Simulation summary

orthorhombic Ca2Ru4Ge2AsP (Amm2) by HSEsol => compression modulus 130 GPa
hexagonal MgPd2Zn3 (P6/mmm) by PET-OMAD-S (machine-learned potential) => compression modulus 109 GPa
IrCu3 (Pmmm) by AM05 => compression modulus 206 GPa
orthorhombic TiCoCuAl (Pmm2) by EAM (force field) (remark: doubtful: it relaxed to a cell whose proportions differ from the given one's by over 8%) => compression modulus 102 GPa
orthorhombic GaBAsSb (Pmm2) by r²SCAN => compression modulus 82 GPa
monoclinic CaIn2S3O (Cm) by r²SCAN => compression modulus 61 GPa
monoclinic AuAgTe4 (P2/c) by r²SCAN => compression modulus 31 GPa [measured: bulk modulus = 41.1 GPa (low-pressure monoclinic P2/c, single crystal, 300 K, high-pressure XRD)]
hexagonal Cu5Ag (P-6m2) by GGA-PBEsol => compression modulus 154 GPa
VNiGa (I4mm) by GGA-PBEsol => compression modulus 188 GPa
tetragonal Sr2InO4 (I4/mmm) by SevenNet-0 (machine-learned potential) => compression modulus 103 GPa
K2CaGe2S4 (C2/m) by r²SCAN => compression modulus 29 GPa
trigonal In3Al3P2Sb4 (P3m1) by GGA-PBEsol => compression modulus 54 GPa
trigonal Ti2SnSSe5 (P3m1) by rVV10 => compression modulus 36 GPa
YScIn2N4 (Cm) by GGA-PBEsol => compression modulus 180 GPa
tetragonal La2ScCu (P4mm) by HSE => compression modulus 39 GPa
tetragonal ZrCoGe (P4/nmm) by HSE => compression modulus 168 GPa